Simulation summary

1. Ga2Se2Te in R-3m: rVV10 density ρ 5.687 g/cm3, average nearest-neighbour interatomic distance 2.654 Å, length of lattice vector a 3.864 Å, c-axis lattice parameter 28.79 Å, Ga-site bond length averaged over the 6 nearest neighbours 2.805 Å
2. trigonal GaBPAs in P3m1, -2.4% biaxial strain in the (0001) plane: PBEsol volume 16 Å³ per atom
3. zinc-blende cadmium telluride in F-43m, -1% uniaxial strain along [001]: r2SCAN (remark: without LO-TO splitting) ω_max(Γ) 137 cm⁻¹ [expt.: unstrained CdTe (F-43m): highest zone-centre phonon = 141 cm⁻¹ (Raman scattering)]
4. monoclinic Ag₆GeCrS₈ in Pm: PET-OMat-S (machine-learned potential) G_Hill 12.23 GPa, VRH Young's modulus 34.02 GPa, Poisson's ratio from the Hill-averaged bulk and shear moduli 0.391, polycrystalline P-wave velocity 3.796 km/s, polycrystalline shear wave velocity 1.606 km/s, elastic Debye temperature θD 191.5 K
5. orthorhombic ordered LaNiGa₁.₅Al₀.₅ in Amm2, -3% biaxial strain in the (010) plane: r²SCAN+rVV10 D(E) averaged from about 0.2 eV below to about 0.2 eV above EF 0.613 states/eV per atom, energy relative to the unstrained structure 24.76 meV per atom, mean in-plane stress (negative in compression) -6.894 GPa
6. cubic Li₆MnCl₈ in Fm-3m: RPBE Poisson's ratio from the Hill-averaged bulk and shear moduli 0.230, polycrystalline P-wave velocity 4.545 km/s, polycrystalline shear wave velocity 2.691 km/s, elastic Debye temperature θD 326.5 K
7. tetragonal WTiO₄ in I-4m2, -1.5% biaxial strain in the (001) plane: PBE D(E) averaged from about 0.2 eV below to about 0.2 eV above EF 0.299 states/eV per atom, energy relative to the unstrained structure 10.96 meV per atom, mean in-plane stress (negative in compression) -11.01 GPa
8. orthorhombic ordered GaP₀.₇₅Sb₀.₂₅ in Amm2: LDA density ρ 4.752 g/cm3, average nearest-neighbour interatomic distance 2.371 Å, length of lattice vector a 3.931 Å, cell parameter along the b axis 7.878 Å, c-axis lattice parameter 11.14 Å, Sb-site bond length averaged over the 4 nearest neighbours 2.526 Å
9. alpha-antimony trioxide, +0.5% biaxial strain in the (001) plane: r²SCAN+D3(BJ) volume 17 Å³ per atom [expt.: unstrained Sb2O3 (Fd-3m): volume = 17.34 Å³/atom (diffraction)]
10. LaFeO3 in R3m: HSE06 net magnetic moment μ 0.0 μB/atom [expt.: LaFeO3 (orthorhombic perovskite, Pnma): saturation moment per atom = 0.0088 μB (single crystal, in a saturating field, weak ferromagnetic moment of canted antiferromagnet, bulk)]
11. trigonal ordered MoS₀.₅Se₀.₅Te in P3m1, +2% biaxial strain in the (0001) plane: r²SCAN+rVV10 energy relative to the unstrained structure 10.42 meV per atom, mean in-plane stress (negative in compression) 3.710 GPa
12. orthorhombic CaZn₂NSb in Pmmm: PBEsol frequency of the lowest Γ-point optical mode (negative values denote imaginary frequencies) 64.77 cm⁻¹
13. WZ aluminum arsenide: LDA ε(0) 11 [expt.: AlAs (zincblende, F-43m): static permittivity = 10.1 (298 K)]
14. tetragonal Sr₂RuSnO₆ in I4/m, +2.4% uniaxial strain along [100], other dimensions held: PBE (remark: not the ground state) D(E) averaged from about 0.2 eV below to about 0.2 eV above EF 0.336 states/eV per atom, spin polarization near EF -98.99 %, largest on-site spin moment 1.423 Bohr magnetons, energy relative to the unstrained structure 3.967 meV per atom, uniaxial stress (tension positive) 4.775 GPa
15. cubic vanadium monoxide, +3% biaxial strain in the (110) plane: PBEsol+U net magnetic moment μ 0.0 μB/atom
16. trigonal Mo₂Fe₂NiSi₄ in P3m1: MACE-MPA-0 (machine-learned potential) G_Hill 37.97 GPa, VRH Young's modulus 105.7 GPa, elastic modulus C11 211.8 GPa, elastic modulus C12 135.7 GPa, elastic modulus C13 139.3 GPa, elastic modulus C33 220.0 GPa